La3CdAlS7 (P63), neutral S interstitial, 24-atom cell, from the pure elements
functional: PBEsol
defect formation energy: 1.17 eV

pyrite-type PbO2 (110) surface, film thickness 3.8 Å
functional: LDA
electron affinity: 6.85 eV

As4 Ga5 P1 (#119)
functional: HSE12s
theoretical band gap: 1.69 eV
measured: As4 Ga5 P1 (alloy, F-43m): band gap = 1.62 eV (300 K)

F6 Pd1 Sr1 (#148), neutral missing fluorine atom, 32 atoms/cell
functional: PBE0
theoretical widest gap near the Fermi level: 4.239 eV
theoretical gap between filled and empty levels: 4.239 eV
net spin moment of the cell: 1 μB
largest spin moment on one atom: 0.633 μB

Re6 Si1 Ta3 V2 (#65)
functional: PET-MAD-S 1.6 (machine-learned potential)
energy of formation: -0.37 eV/atom

Ga1 Rh2 V1 (100) surface (#139), film thickness 7.8 Å
functional: PBEsol
surface energy: 2.49 J/m2

6R-TaS2, titanium substituting for tantalum (site 1 of 2), substituted fraction x = 1/8
functional: r2SCAN+D3(BJ)
remark: doubtful: the cells may differ in a second way, such as a distortion that only some of them made, so their differences needn't come from the stated change
density of states within about 0.4 eV of the Fermi level: 0.465 states/eV per atom

zircon GdVO4
functional: r2SCAN
net moment: 1.17 μB/atom

Cd1 Se2 Te2 Zn3 (#156)
functional: rMS-RPBEl
remark: doubtful: the gap is so narrow that the bands may be inverted
mean electron mass: 0.08 m_e

ZrCuSiAs-type LaZnAsO (P4/nmm), Cd substituting for Zn, 1 in 8
functional: HSE06
theoretical widest gap near the Fermi level: 1.435 eV
theoretical gap between filled and empty levels: 1.435 eV
measured: undoped LaZnAsO (tetragonal ZrCuSiAs-type, P4/nmm): band gap = 1.5 eV (quoted from earlier work)

Ag1 Co1 Hf4 (110) surface (#123), film thickness 8.9 Å
functional: HSE06
density of states within about 0.2 eV of the Fermi level: 0.528 states/eV per atom
spin polarisation near the Fermi level: -1.76 %
largest spin moment on one atom: 1.658 μB

Cl1 Cu1 H3 O3 Zn1 (#11), neutral missing hydrogen atom (site 1 of 2), 36-atom supercell, referenced to the pure elements
functional: r2SCAN
defect formation energy: 2.07 eV